First-principles data

HfZr2TiO8 (I-42m) by TASK → theoretical band gap 4.45 eV
ZrTi3N4O2 (#8) by optB88-vdW → theoretical band gap 0.43 eV
Mn2Bi (P4/nmm) by optB88-vdW+SOC (remark: not the ground state) → theoretical band gap 0.00 eV
wurtzite AlAs, -3.6% axial strain along [0001] at fixed cross-section by DD-PBE0 → theoretical band gap 2.02 eV; vs measured: unstrained AlAs (zincblende, F-43m): band gap 2.15 eV (300 K, indirect)
Cu2HgO3 (#166) by HSE06 (remark: doubtful: the run may have ended in a false, metastable or unconverged electronic or spin state) → theoretical band gap 0.00 eV
TiRuTe (#216) by HSE06 → theoretical band gap 1.69 eV
Ta2WMoP4 (#187) by PBEsol+DMFT → theoretical band gap 0.00 eV
monoclinic Cu2GeS3 (#9), (001) in-plane biaxial strain of +0.75% by HSE06 → theoretical band gap 1.33 eV; vs measured: unstrained Cu2GeS3 (Cc): band gap 1.59 eV (exciton photoluminescence)
Be4CdS5 (#119) by PBEsol0 → theoretical band gap 4.42 eV
C15 LaMg2 (Fd-3m) by HSE06 → theoretical band gap 0.00 eV; vs measured: band gap 0 eV (C15, a metal, no gap)
ordered Mo0.5W0.5Ge2 (#65), external pressure of 9 GPa by PBEsol+DMFT → theoretical band gap 0.00 eV
RuCuAl2 (#160), using the AgCuAl2 cell parameters by HISS → theoretical band gap 0.00 eV
In3Al2P4As (#160) by HSE06 → theoretical band gap 1.90 eV
BaAlIn3 (I4mm) by HSE06 → theoretical band gap 0.00 eV
Li2CdSnS4 (#121), (001) in-plane biaxial strain of -1.5% by r2SCAN+D3(BJ) → theoretical band gap 2.42 eV; vs measured: unstrained Li2CdSnS4 (Pmn21): band gap 3.26 eV (powder, diffuse reflectance)
ordered Si0.5Ge0.375Sn0.125 (#6) by r²SCAN (remark: doubtful: the gap is so narrow that the bands may be crossed or inverted) → theoretical band gap 0.08 eV
SrCaNCl (#164) by HSE06 → theoretical band gap 3.15 eV
Sr2SiF8 (#12) by SCAN+rVV10 → theoretical band gap 7.46 eV
HgIn4As4O (#160) by HISS → theoretical band gap 0.17 eV
ZnO, (10-10) in-plane biaxial strain of -0.75% by HSE06 → theoretical band gap 2.51 eV; vs measured: unstrained ZnO (P63mc): band gap 3.2 eV (bulk)
Hf2PtSe3Te3 (#8), -1% axial strain in the [010] direction by HSE06+D3(BJ) → theoretical band gap 0.73 eV
V2CSn (#166) by r²SCAN → theoretical band gap 0.00 eV
AuAlS2 (#122) by GGA-PBEsol → theoretical band gap 0.72 eV
Nb4S7Se (Cm) by rVV10 → theoretical band gap 0.00 eV
Sc2MnAuC (P4/mmm) by HSE06 (remark: not the ground state) → theoretical band gap 0.00 eV
Ru3IrNi2 (P3m1) by HSE06 → theoretical band gap 0.00 eV
Sr2Ag2AsPO8 (Amm2), +2% uniaxial strain along [010] by r²SCAN → theoretical band gap 2.17 eV
Cs2AgAuTe2 (P-6m2), +1% uniaxial strain along [0001], other dimensions held by r2SCAN50 → theoretical band gap 2.64 eV
Na3LuI6 (R3) by HSE06 → theoretical band gap 4.66 eV
GeSiC (P3m1), at 6 GPa by HSE06 → theoretical band gap 0.00 eV
Li3VO4 (#121) by r²SCAN → theoretical band gap 4.45 eV; vs measured: Li3VO4 (Pmn21): optical gap 3.87 eV (single crystal, UV-visible transmission edge)
Sr2NiZnN (#123) by HSE06 → theoretical band gap 0.00 eV